formula & space group & system & functional & result & experimental value \\
\hline
WMo & Cmmm & (100) surface, 6.3 Å film & PBE & vacuum work function 3.99 eV & - \\
ScRh3B & Pm-3m & - & r²SCAN & a 4.096 Å & a = 4.08 Å (powder) \\
MgInAlO4 & R3m & (11-20) surface, 6.6 Å film & PBEsol & valence band maximum below the vacuum level 5.91 eV & - \\
In2GaAs2Sb & P3m1 & Te substituting for As (next to 4 In), 1 in 8 & RPBE+D3 & mean density of states in a window of roughly ±0.4 eV centred on E_F 0.129 states/eV per atom & - \\